Calculated properties

When AuCl3 in P21/c (+3% shear strain between [001] and [010]) is calculated with GW (G0W0 from r2SCAN), the calculated lowest direct bandgap is 3.244 eV and the median energy of optical transitions is 7.777 eV.
We ran DD-RSH-CAM on BrCs2I3 in C2/m and found that its calculated lowest direct bandgap is 2.900 eV.
We ran HSE06 hybrid DFT on the rubidium barium cadmium sulfide Rb2BaCd2S4 in C2/m (on the lattice of Cs2BaCd2S4) and found that its calculated lowest direct bandgap is 2.716 eV.
We ran GGA-PBEsol on the rubidium silver hafnium selenide Rb2Ag2HfSe4 in C222 and found that its calculated lowest direct bandgap is 1.869 eV.
When RbKZnS in F-43m is calculated with HSE06 hybrid DFT, the calculated lowest direct bandgap is 2.606 eV, the direction-averaged hole mass mh (harmonic mean) is 0.680 mₑ, the polycrystalline shear modulus in the Voigt-Reuss-Hill approximation is 8.15 GPa, the modulus of elasticity (Hill average) is 21.22 GPa, the elastic stiffness coefficient c11 is 27.81 GPa and the elastic stiffness coefficient c12 is 12.82 GPa.
When AlB2Ga2N5 in R3m (at 3 GPa) is calculated with HSE06 hybrid DFT, the calculated lowest direct bandgap is 4.718 eV.
We ran GGA-PBEsol on GaIn5P5Sb in Pmm2 (remark: doubtful: the gap is so narrow that the bands may be crossed or inverted) and found that its calculated lowest direct bandgap is 0.053 eV.
We ran M08-SO on BrCl2INiRb2 in Amm2 (on the lattice of Rb2PdBrCl2I) and found that its calculated lowest direct bandgap is 5.635 eV.
We ran HSE06+D3 on 3R-CCl2Lu2 (at 3 GPa) and found that its calculated lowest direct bandgap is 1.840 eV and its direction-averaged hole mass mh (harmonic mean) is 0.872 mₑ.
As measured, GaS (3-layer polytype, R-3m) has a band gap of 2.55 eV (film, room-temperature photoluminescence). We ran MN12-SX on the gallium sulfide GaS in R-3m and found that its calculated lowest direct bandgap is 2.640 eV.
As measured, BaO3Ti (P4mm) has a smallest direct gap of 3.05 eV (298 K, optical absorption). When rhombohedral BaO3Ti is calculated with QSGW, the calculated lowest direct bandgap is 5.298 eV.
When the strontium bismuth oxide Sr4Bi2O in I4/mmm is calculated with GGA-PBEsol, the calculated lowest direct bandgap is 0.992 eV.
We ran revTPSS on BGa3N8Y4 in P3m1 and found that its calculated lowest direct bandgap is 0.727 eV.
When C5FeO5 in C2/c (at 4 GPa) is calculated with DD-r2SCANH, the calculated lowest direct bandgap is 6.259 eV.
When Al3As6In4P in R3m is calculated with r2SCAN+D3(BJ), the calculated lowest direct bandgap is 0.919 eV.
We ran r2SCAN meta-GGA on AgHg2ScSe2S2 in P1 and found that its calculated lowest direct bandgap is 1.129 eV.
Experimentally, unstrained GaSe (P63/mmc) has a smallest direct gap of 1.97 eV (powder, diffuse reflectance). When beta-GaSe in P6_3/mmc (+2% uniaxial strain along [11-20], other dimensions held) is calculated with SCAN0, the calculated lowest direct bandgap is 2.559 eV.
Measurements on BeSe (F-43m) find a smallest direct gap of 5.5 eV (zincblende, direct gap at zone centre). When zincblende BeSe in F-43m is calculated with HSE06 hybrid DFT, the calculated lowest direct bandgap is 5.525 eV.
We ran B3PW91 on TlC4O2F2 in P-1 (-0.75% uniaxial strain along [010]) and found that its calculated lowest direct bandgap is 4.389 eV.
We ran r2SCAN meta-GGA on Zn2CdMg4STe6 in Cm and found that its calculated lowest direct bandgap is 1.822 eV.
When the barium tin sulfide BaSnS3 in Cmcm is calculated with r2SCAN+SOC, the calculated lowest direct bandgap is 0.357 eV.
Experimentally, N2 (Pa-3) has an optical gap of 8.5 eV (film, 6 K, VUV absorption). When N in R-3c (at 0.5 GPa) is calculated with HSE06+D3 (remark: doubtful: the pseudopotential, basis or grid may have caused an error), the calculated lowest direct bandgap is 9.334 eV.
We ran evGW0@r2SCAN on Br4C6O6Ru2 in C2/m (at 2 GPa) and found that its calculated lowest direct bandgap is 4.959 eV.
We ran MGGAC on Ba2ZnO3 in Immm (+2% uniaxial strain along [100]) and found that its calculated lowest direct bandgap is 1.180 eV.